Computed values

Calculations on a Zr atom occupying a Sc lattice site (Zr_Sc) in Hf5Sc (P-62m) (on 1 of 6 sublattice sites) with r2SCAN meta-GGA (remark: doubtful: it includes the strain energy of another functional's geometry) yield a substitution energy E_sub of 0.01 eV.
Calculations on the (11-20) surface of ZrSiC2 (P3m1) (5.0 Å film) with PET-OMAD-S (machine-learned potential) yield a surface energy of 1.66 J/m².
Calculations on a (1 0 0)-oriented surface of GeSiO4 (P-42_1m) (8.7-Å-thick slab) with GGA-PBE yield a conduction band minimum below the vacuum level of 5.47 eV.
With GGA-PBE, we obtain for TiHf2N3 (Immm) a ΔEf of -1.74 eV/atom.
With r2SCAN+rVV10, we obtain for a sheet of GeH (P-3m1) (2 layers) an electron effective mass of 0.06 mₑ.
When WN (phase not stated) is measured, the work function is 5 eV (capacitor top electrode material). With GGA-PBE, we obtain for a (10-10)-oriented surface of WN (P6_3mc) (10.0-Å-thick slab) an electron work function of 4.83 eV.
With DFT-LDA, we obtain for a (11-20)-oriented surface of PbSiGe2 (P3m1) (6.3-Å-thick slab) an electron work function of 4.94 eV.
Calculations on a Si atom occupying an Al lattice site (Si_Al) (site 4 of 5) in Al5GaAs6 (P3m1) (5% Si substitution) with r2SCAN meta-GGA yield a computed widest DOS gap near the Fermi level EF of 1.087 eV and a computed HOMO-LUMO gap of 0.000 eV.
With MACE-MPA-0 (machine-learned potential), we obtain for GaAlIn2Sc4N8 (Fmm2) a maximum zone-centre phonon frequency ω_max of the modelled cell of 601.7 1/cm and a Sc2InAlN4–Sc2InGaN4 mixing energy (Pmm2 endmembers as reference) of -1.293 meV/atom.
With HSE06@PBE, we obtain for Ag2Na3F5 (Immm) a computed energy gap of 2.83 eV.
With GGA-PBE, we obtain for a (110) thin film of Tc2NbTa (approx. thickness 9 Å, Hf instead of the outermost Ta) an avg. NN distance rNN of 2.683 Å, a vertical distance between the top and bottom atoms of 6.948 Å and a dNN between a substituted site and the rest of the film of 2.793 Å.
With GGA-PBEsol, we obtain for a B atom occupying a C lattice site (B_C) (site 5 of 5) in Hf2Si3C5 (P3m1) (on 1 of 15 sublattice sites) a computed widest DOS gap near the Fermi level EF of 0.815 eV and a computed HOMO-LUMO gap of 0.000 eV.
With GGA-PBEsol, we obtain for TiZr2HfO8 (P-42m) a unit-cell parameter a of 5.046 Å and a unit cell dimension c of 5.034 Å.
In experiments on SnSSe (alloy, P-3m1), the band gap is 1.59 eV (nanostructure, diffuse reflectance). Calculations on an As atom occupying a S lattice site (As_S) in Janus SnSSe (P3m1) (on 1 of 9 sublattice sites) with PBE+D3(BJ) yield a computed widest DOS gap near the Fermi level EF of 0.249 eV and a computed HOMO-LUMO gap of 0.000 eV.
Calculations on a 2D slab of HfSSe (P2/m) (number of layers: 2) with DFT-LDA yield a conduction band minimum below the vacuum level of 5.47 eV.
With PBE+D3(BJ), we obtain for Cr substituting for V in WVS2Te2 (P-6m2) (1 in 4) a unit-cell parameter a of 3.271 Å, a unit cell dimension c of 13.03 Å, a mean distance between the dopant and its 6 nearest neighbours of 2.627 Å and a per-atom volume change ΔV/V0 of -0.033 %.
Calculations on a Se atom occupying a P lattice site (Se_P) in Sc2PBr3 (P4/mmm) (on 1 of 4 sublattice sites) with GGA-PBE yield a substitution energy E_sub of -1.76 eV.
Calculations on a vanadium atom occupying a Ta lattice site (next to 8 Ta) in WTa2 (P4/mmm) (on 1 of 16 sublattice sites) with r2SCAN meta-GGA yield a unit-cell parameter a of 3.237 Å, a unit cell dimension c of 9.800 Å, a mean distance between the dopant and its 8 nearest neighbours of 2.828 Å and a per-atom volume change ΔV/V0 of -1.024 %.
Calculations on a 2D slab of BiSbSeTe2 (C2/m) (layer count 1) with DFT-LDA (remark: doubtful: it includes the strain energy of another functional's geometry) yield a ΔEf of -0.19 eV/atom.
Calculations on a 2D slab of GaTeCl (Pnnm) (number of layers: 2) with r2SCAN+D3(BJ)-ATM yield a harmonic mean of the directional hole effective masses of 0.322 mₑ.
With r2SCAN meta-GGA, we obtain for a Ta atom occupying a Zr lattice site (Ta_Zr) in AlB2-type ZrB2 (P6/mmm) (on 1 of 8 sublattice sites) a unit-cell parameter a of 3.156 Å, a unit cell dimension c of 3.518 Å, a mean distance between the dopant and its 12 nearest neighbours of 2.511 Å and a per-atom volume change ΔV/V0 of -1.657 %.
Calculations on a Pb atom occupying a Tl lattice site (Pb_Tl) in TlPt5Si (P4/mmm) (+2.25% biaxial strain in the (001) plane (indexed on the ordered cell), 1 in 4) with DFT-LDA (remark: doubtful) yield a density of states within about 0.4 eV of the Fermi energy of 0.402 states/eV per atom.
With GGA-PBE, we obtain for a S atom occupying an As lattice site (S_As) (next to 1 B) in AlBAs2 (R3m) (on 1 of 14 sublattice sites) (remark: doubtful: it includes the strain energy of another functional's geometry) a substitution energy E_sub of -0.51 eV.
Calculations on the (100) surface of Ta2W2CN3 (Imm2) (4.4 Å film) with GGA-PBEsol yield a surface energy of 3.38 J/m².
Calculations on the (11-20) surface of LuScNi2Sb2 (R3m) (4.3 Å film) with GGA-PBEsol yield an avg. NN distance rNN of 2.461 Å, a slab thickness between the outermost nuclei of 2.352 Å and a shortest interatomic distance of 2.329 Å.
With GGA-PBEsol, we obtain for a (1 0 0)-oriented surface of WP (I4_1md) (6.4-Å-thick slab) a density of states within about 0.2 eV of the Fermi energy of 0.670 states/eV per atom.
Experimentally, SiO2 (P41212) has a formation enthalpy of -909 kJ/mol (α-cristobalite, 298 K). With DFT-LDA, we obtain for cristobalite SiO2 (P4_12_12) a ΔEf of -3.14 eV/atom.
With GGA-PBEsol, we obtain for a (1 0 0)-oriented surface of NbRuO4 (Cmmm) (13.0-Å-thick slab) a surface energy of 1.11 J/m².
With r2SCAN meta-GGA, we obtain for a (0 0 1)-oriented surface of NiPdGe (P4/nmm) (12.4-Å-thick slab) a density of states within about 0.2 eV of the Fermi energy of 0.198 states/eV per atom.
With PET-OMAD-S (machine-learned potential), we obtain for Ge substituting for As in CuPt-ordered Ga2AsSb (R3m) (1 in 7) a substitution energy E_sub of 0.72 eV.
Calculations on MgCa3F8 (Pm-3m) with GGA-PBE yield a mean high-frequency relative permittivity of 2.237, a mean long-wavelength refractive index of 1.496 and a birefringence Δn (ne − no) of 0.000.
With GGA-PBEsol, we obtain for a (1 1 0)-oriented surface of AlScN2 (P4/mmm) (12.9-Å-thick slab) a surface energy of 1.16 J/m².